Simulation summary

1. ZnAl₂O₄ spinel, ε_[111] = -2.25%, uniaxial: GGA-PBEsol static dielectric constant 8.8; vs lab value: unstrained ZnAl2O4 (spinel, Fd-3m): static permittivity 8.5 (ceramic, microwave frequency)
2. Ruddlesden-Popper Ba₂ZrO₄: r²SCAN lattice constant a 4.196 Å, lattice constant c 13.47 Å, density 6.018 g/cm³, mean distance to the nearest neighbour 2.256 Å, shortest distance from Zr to its first shell of neighbours 2.098 Å, longest distance from Zr to its first shell of neighbours 2.118 Å; vs lab value: a = 4.205, c = 13.587 Å (diffraction)
3. Cu2MnSiSe4 (space group I-42m): r²SCAN (remark: without LO-TO splitting) highest zone-center phonon frequency 400 cm-1
4. LiInP (space group P3̄m1, no. 164): GGA-PBEsol formation energy -0.42 eV/atom
5. La₆N₄SeS (space group C2/m, no. 12): HSE formation energy -1.69 eV/atom
6. InSbO₂ (space group R3̄m, no. 166): SG4 lowest optical phonon at the zone centre (negative if imaginary) 68.74 cm⁻¹
7. B19 TiPt (space group Pmma, no. 51), (001) biaxial strain, ε = -1%: rev-vdW-DF2 density of states within about 0.2 eV of the Fermi level 0.951 states/eV per atom, mean Fermi velocity 3.516 10⁵ m/s
8. TiNb₂Mo₂N₅ (space group P3m1, no. 156): HSE (remark: doubtful: it includes the strain energy of another functional's geometry) formation energy -0.95 eV/atom
9. MgHfIr2 (space group Immm): GGA-PBEsol density of states within about 0.4 eV of the Fermi level 0.216 states/eV per atom
10. c-Zr₃N₄: HSE calculated band gap 1.58 eV; vs lab value: band gap 1.6 eV (cubic Th3P4 type, direct; spectroscopy combined with theory, soft X-ray spectroscopy)
11. Cs₄H₃F (space group I4/mmm, no. 139): GGA-PBEsol volume 29.2 Å³/atom
12. ZnTe, ε_[110] = +2.4%, uniaxial: SG4 volume 28.1 Å³/atom; vs lab value: unstrained ZnTe (F-43m): volume 28.22 Å³/atom (diffraction)
13. AlBiSe (space group P2₁/m, no. 11): rVV10 bulk modulus 20 GPa
14. CaTlSeCl (space group R3m), on the lattice of CaTlSeBr: r2SCAN+rVV10 lowest optical phonon at the zone centre (negative if imaginary) 55.44 cm⁻¹
15. K₂ScInO₄ (space group P2/m, no. 10): GGA-PBEsol mean electron effective mass 0.36 m_e
16. CsBe₂BO₃F₂ (space group R32, no. 155): GGA-PBEsol volume 13.5 Å³/atom; vs lab value: volume 13.58 Å³/atom (293 K, diffraction)
17. Ag, +1.6% strain along the [111] axis, no transverse cell relaxation: r²SCAN density of states within about 0.2 eV of the Fermi level 0.260 states/eV per atom, mean Fermi velocity 14.65 10⁵ m/s, Drude plasma energy (mean over directions) 9.269 eV, Drude plasma energy (in the basal plane) 9.289 eV, Drude plasma energy (along c) 9.230 eV, resistivity times mean free path, ρλ (mean over directions) 8.588 10⁻¹⁶ Ω m²; vs lab value: unstrained Ag (Fm-3m): plasma energy 9.17 eV (Drude fit to measured dielectric function), plasma energy 9.02 eV (Drude fit to optical data), plasma energy 9 eV
18. Li₃UO₄ (space group I4/mmm, no. 139), ε_[100] = +2%, uniaxial: GGA-PBEsol (remark: without LO-TO splitting) highest zone-center phonon frequency 604 cm-1
19. Mg₂La₃Ag (space group P4/mmm, no. 123): PET-OMat-S (machine-learned potential) elastic constant C44 26.03 GPa, Poisson's ratio (Hill average) 0.310, longitudinal speed of sound in a polycrystal 3.326 km/s, transverse speed of sound in a polycrystal 1.746 km/s, elastic Debye temperature 186.8 K
20. CaMn₂Sb₂ (space group P2₁/m, no. 11): PBEsol+DMFT calculated band gap 0.00 eV
21. CsLiTe (space group P6̄m2, no. 187): r²SCAN volume 37.9 Å³/atom
22. ZnPdPtSi₂ (space group C2, no. 5): HSE calculated band gap 0.00 eV
23. B2 NiAl (space group Pm-3m): BEEF-vdW density of states within about 0.4 eV of the Fermi level 0.451 states/eV per atom
24. SnPb₅Si₂ (space group I4̄, no. 82): HSE volume 34.4 Å³/atom